Tl4HgI6 (P4/mnc): theory against experiment

### Volume
| source | value | notes |
|---|---|---|
| r²SCAN+rVV10 | 36.71 Å³/atom | calculated |
| expt. | 37.56 Å³/atom | diffraction |